## hexagonal InP2N3 (P6/mmm, hexagonal)
rev-vdW-DF2 results
V/N: 13.1 Å^3/atom

## Pb5C4Ge (P3m1), at 3 GPa
r²SCAN results
density of states within about 0.2 eV of the Fermi energy: 0.216 states/eV per atom

## triclinic H12CuSnN2O6 (P-1, triclinic), +1.5% isotropic strain within the (100) plane
r²SCAN+D3(BJ) results
remark: doubtful
average electron effective mass: 3.64 m_0

## MnSiCO (Cm), +1.5% biaxial strain in the (001) plane
PBE results
hole effective mass mh* harmonically averaged over directions: 1.241 m_0
largest local magnetic moment (spin contribution): 4.097 μ_B
strain energy: 4.950 meV per atom
avg. in-plane stress (+ = tension): 4.734 GPa

## trigonal Mn3ZnTe4 (P-3m1, trigonal), fixed CdMn3Te4 cell
PBE results
net magnetic moment μ: 1.62 μ_B/atom

## hexagonal ZrSiC2 (P63mc, hexagonal)
PBE results
lowest ω_opt(Γ) (< 0 if imaginary): 20.41 1/cm

## rhombohedral SnPbCl4 (R-3m, rhombohedral)
HSE06 results
calculated energy band gap: 3.21 eV

## hexagonal Be3AlPBi2 (P-6m2, hexagonal), at 2 GPa
RPBE results
density of states within about 0.2 eV of the Fermi energy: 0.232 states/eV per atom

## monoclinic SnGeSb4Te8 (Cm, monoclinic)
PBE results
shortest Sn–neighbor distance in the first coordination shell: 2.908 angstrom
longest Sn bond length in the first coordination shell: 3.522 angstrom

## TaNb3Co8 (R3m), +1.6% uniaxial strain along [0001]
PBE results
density of states within about 0.4 eV of the Fermi energy: 1.569 states/eV per atom
degree of spin polarisation around EF: -6.46 %
largest local magnetic moment (spin contribution): 0.290 μ_B
strain energy: 3.074 meV per atom
tension-positive uniaxial stress: 5.071 GPa

## monoclinic Ga8P5As3 (Pm, monoclinic)
HSE06@PBE results
calculated energy band gap: 1.65 eV

## hexagonal FeS (P63/mmc, hexagonal)
PET-OMat-S (machine-learned potential) results
V/N: 12.2 Å^3/atom
measured: FeS (P-62c): volume 15.10 Å³/atom (diffraction)